| crystal | space group | system | expt. | functional | remark | result |
|---|---|---|---|---|---|---|
| InAl5P3Sb3 | P3m1 | - | - | HSE06 | - | enthalpy of formation -0.36 eV per atom |
| β-Ga2Se3 | Cc | - | - | PET-OMAD-S (machine-learned potential) | without LO-TO splitting | highest phonon wavenumber at q = 0 (without LO–TO splitting) 280 cm⁻¹ |
| ZnPd2Si2 | #12 | - | - | PBEsol | - | average DOS within approximately ±0.4 eV of the Fermi level 0.306 states/eV per atom; maximum phonon frequency at Γ (simulation cell) 399.0 cm⁻¹ |
| Al5N2P3 | #160 | -0.8% [11-20] uniaxial strain | - | PBEsol | - | ΔE vs. the undeformed cell 0.385 meV atom⁻¹; stress along the uniaxial loading direction (positive for tension) -1.048 GPa |
| HgAu5Cu2 | #139 | - | - | r²SCAN | - | D_calc 16.47 g/cm³; avg. NN distance r_NN 2.841 Å; a 5.681 Å; cell length c 8.201 Å; average distance between Au and its 12 nearest neighbours 2.860 Å; average distance between Hg and its 12 nearest neighbours 2.860 Å |
| BaSrNb4O12 (SBN50) | #10 | - | - | MACE-MPA-0 (machine-learned potential) | - | enthalpy of formation -2.93 eV per atom |
| LiAg4F5 | #87 | - | - | SevenNet-l3i5 (machine-learned potential) | - | enthalpy of formation -1.40 eV per atom |
| PdNi2Sn4 | #166 | - | - | HSE06 | - | theoretical E_g 0.00 eV |
| Mg3SSe2 | #71 | - | - | PBEsol+D3(BJ) | - | volume 18.9 Å³ per atom |
| Ga3B2P5 | #44 | - | - | HSE06 | - | theoretical minimum direct band gap 1.634 eV |
| Cs2Sn2Cl5I | #38 | - | - | PBEsol | doubtful | mean electronic dielectric constant ε_∞ 5.529; isotropically averaged refractive index n(λ → ∞) 2.351 |
| SrLiBi | P63/mmc | - | - | MACE-MPA-0+D3(BJ) (machine-learned potential) | - | wavenumber of the lowest-lying optical phonon at the Brillouin zone centre (negative if imaginary) 40.20 cm⁻¹ |
| NiGaSb | #166 | - | - | PET-OMat-S (machine-learned potential) | - | wavenumber of the lowest-lying optical phonon at the Brillouin zone centre (negative if imaginary) 61.08 cm⁻¹ |
| Zr6PtSb2 | #189 | - | - | OFR2 | - | average DOS within approximately ±0.4 eV of the Fermi level 0.711 states/eV per atom |
| BaMgS2O8 | #148 | +1.2% isotropic strain within the (10-10) plane | - | r²SCAN | without LO-TO splitting | highest phonon wavenumber at q = 0 (without LO–TO splitting) 1162 cm⁻¹ |
| Cs3Au2I | P4/mmm | - | - | r²SCAN | - | theoretical minimum direct band gap 2.559 eV |
| Ba2FeO3 | Immm | - | - | HISS | doubtful: it relaxed to a cell whose proportions differ from the given one's by over 8% | Debye temperature (elastic) 339.3 K |
| B4P3N | #44 | - | - | GW (G0W0@HSE06) | - | theoretical E_g 1.13 eV |
| PbTiF6 | #225 | - | - | r²SCAN | - | wavenumber of the lowest-lying optical phonon at the Brillouin zone centre (negative if imaginary) -26.25 cm⁻¹; mean electronic dielectric constant ε_∞ 2.381; isotropically averaged refractive index n(λ → ∞) 1.543; Δn (n_e − n_o) 0.000 |
| CaAl2Se3S | #37 | - | - | PET-OMAD-S (machine-learned potential) | - | volume 23.7 Å³ per atom |
| B2PSb | #160 | +2% [11-20] uniaxial strain | - | r²SCAN | - | wavenumber of the lowest-lying optical phonon at the Brillouin zone centre (negative if imaginary) 86.35 cm⁻¹ |
| BN (boron nitride) | #42 | P = 2 GPa | BN (hexagonal (h-BN), P63/mmc): smallest direct gap 6.45 eV (film, doped, 300 K, photocurrent excitation spectroscopy) | evGW0@r2SCAN | - | theoretical minimum direct band gap 6.618 eV |
| BaCaAg2As2 | #164 | -2% isotropic strain within the (11-20) plane | - | PBEsol | - | volume 23.3 Å³ per atom |
| HfCoGe | #129 | - | - | r²SCAN | - | volume 15.2 Å³ per atom |
| AgSn2Te3 | #71 | +1% [010] uniaxial strain | - | PBEsol | - | wavenumber of the lowest-lying optical phonon at the Brillouin zone centre (negative if imaginary) 31.43 cm⁻¹ |
| Al2TeSe4 | #87 | -3% [110] uniaxial strain | - | r²SCAN | - | ΔE vs. the undeformed cell 2.845 meV atom⁻¹; stress along the uniaxial loading direction (positive for tension) -1.176 GPa |
| Pd5Hg | #65 | lattice parameters set to Pd5Zn values | - | PBEsol | - | wavenumber of the lowest-lying optical phonon at the Brillouin zone centre (negative if imaginary) 119.7 cm⁻¹ |
| GeSeTe | #12 | - | - | r2SCAN+rVV10 | - | volume 25.8 Å³ per atom |
| RbCdAsF6 | #149 | - | - | SevenNet-0 (machine-learned potential) | without LO-TO splitting | highest phonon wavenumber at q = 0 (without LO–TO splitting) 396 cm⁻¹ |
| In2PbBr2I2 | C2/m | - | - | PBEsol | - | bulk modulus B 17 GPa |
| YAlO3 (yttrium orthoaluminate) | #155 | - | YAlO3 (Pnma): bulk modulus 192 GPa | PBEsol | - | bulk modulus B 182 GPa |
| Sn5SSe3Te | #160 | -1.5% [0001] uniaxial strain | - | HISS | - | ΔE vs. the undeformed cell 17.12 meV atom⁻¹; stress along the uniaxial loading direction (positive for tension) 2.210 GPa |